Computed values

According to r2SCAN meta-GGA, Si2AsH4(11-20) (space group R-3) (remark: may be polar) has a surface energy γ of 0.18 J/m². At the r²SCAN+U (on a learned potential's structures, which DFT didn't relax again where its forces were small, with any size correction from that potential's own relaxations) level, FeMg4O5 (space group Cm) (ion: O, by: vacancy, directions: 1) (remark: here with no correction for the supercell's size) shows a migration energy for vacancy-mediated O diffusion along the most favorable pathway of 3.92 eV. At the an optimally tuned hybrid (PBE-based) level, Na2Mo3O10 (space group C2/c) shows an optimally tuned short-range exact-exchange fraction of 21.6 % and a quadratic spread of the Wannier function used to tune the functional of 1.05 Å². According to r²SCAN+rVV10, ZnBe4Se4S (space group P21) has an energy above the convex hull of competing phases of 26 meV/atom. According to r2SCAN meta-GGA, TiSr2SiO6 (space group Fm-3m) has an elastic shear modulus of 141 GPa and a Young modulus of 344 GPa. According to r2SCAN meta-GGA, Ga16Zn5Si3As24(11-3) (space group P2) has a surface energy γ of 0.74 J/m². At the r2SCAN meta-GGA level, K2PbZnO4 (space group Pc) shows a net magnetic moment μ of 0.00 Bohr magnetons per atom. According to r2SCAN meta-GGA, ThRb3SbO6 (space group R-3c) has a mean atomic volume of 19.3 Å³/atom. According to r2SCAN meta-GGA, CuGeSiP3 (space group Cm) has an elastic shear modulus of 60 GPa and a Young modulus of 150 GPa. According to r2SCAN meta-GGA, Ti3MnO8 (space group P-4m2) has a heat of formation of -2.96 eV/atom. According to r2SCAN meta-GGA, Al7Co8 (space group P-3m1) has a K0 of 193 GPa. At the r2SCAN meta-GGA level, Zr4As3 (space group I-43d) shows a calculated bandgap energy of 0.00 eV. According to HSE06 hybrid DFT, Re3GeAs6 (space group I4/mmm) has a calculated minimum direct energy gap of 0.71 eV. According to r2SCAN meta-GGA, cubic TiSrO3 (space group Pm-3m) has a mean atomic volume of 11.9 Å³/atom. In the lab, it shows a volume of 11.85 Å³/atom (diffraction). At the r2SCAN meta-GGA level, CuAg2PO4(1-10) (space group P1) shows a surface energy γ of 0.52 J/m². At the r2SCAN meta-GGA level, Ti9O17 (space group Cmcm) shows an elastic shear modulus of 66 GPa and a Young modulus of 178 GPa. At the r2SCAN meta-GGA level, Ga3NiCa(100) (space group I4mm) (spin polarisation off) shows a workfunction of 4.03 eV. According to r2SCAN meta-GGA, Pt2Ta(001) (space group Pnma) has a workfunction of 4.18 eV. According to band alignment in G0W0 (on r²SCAN's bands), Na2Cs3GeAs3(001) (space group C2/m) has an IP (G0W0) of 2.55 eV and an electron affinity χ of the lowest-energy surface from G_0W_0 of 0.83 eV. At the r2SCAN meta-GGA level, GaIr4B3 (space group Pmmm) (spin polarisation off) shows a ρ_calc of 14.91 g/cm³, a cohesive energy (E_coh) of 6.37 eV/atom and an electronic density of states at the Fermi level N(EF) of 0.273 per eV per atom. According to HSEsol, BiIn27As26 (space group F-43m) has a ρ_calc of 5.79 g/cm³ and an energy above the convex hull of competing phases of 6 meV/atom. According to r2SCAN meta-GGA, Os3Sn4O14 (space group Pmn21) has a calculated bandgap energy of 0.00 eV. According to r²SCAN+rVV10, BeCd3Te4 (space group R3m) has a ρ_calc of 5.64 g/cm³ and a cohesive energy (E_coh) of 2.67 eV/atom. At the r²SCAN+rVV10 level, Sr2LaAlO5 (space group Ima2) shows a ρ_calc of 5.46 g/cm³, an energy above the convex hull of competing phases of 25 meV/atom and a cohesive energy (E_coh) of 6.29 eV/atom. At the r2SCAN meta-GGA level, Sn2NaF5 (space group P42/nbc) shows a ρ_calc of 4.28 g/cm³, an energy above the convex hull of competing phases of -23 meV/atom and a cohesive energy (E_coh) of 4.08 eV/atom. As measured, Sn2NaF5 (tetragonal) has a density of 4.24 g/cm³ (293 K). At the r²SCAN+U level, Ni2SiO4 (space group Fd-3m) shows a ρ_calc of 5.32 g/cm³ and an energy above the convex hull of competing phases of -7 meV/atom. Measurements on Ni2SiO4 (Fd-3m) find a density of 5.35 g/cm³ (spinel, 298 K, X-ray). At the DFT (PBEsol) level, ZrTa2SnC2 (space group R3m) shows a net magnetic moment μ of 0.00 Bohr magnetons per atom. At the RPBE level, the (310) surface of FeCoSi2 (space group Fm-3m) shows an E_ads(H) from RPBE of -0.67 eV. At the r2SCAN meta-GGA level, VZnMgO4 (space group Imma) shows a ρ_calc of 4.67 g/cm³, an energy above the convex hull of competing phases of 5 meV/atom and a cohesive energy (E_coh) of 5.23 eV/atom. At the r²SCAN+rVV10 level, LiGeSi3As4 (space group Cm) shows a heat of formation of -0.19 eV/atom. At the r2SCAN meta-GGA level, Ti2ZrN3 (space group C2/m) shows an elastic shear modulus of 173 GPa and a Young modulus of 428 GPa. At the HSE06 hybrid DFT level, InCu16La7O32 (space group P2) shows a calculated bandgap energy of 2.08 eV.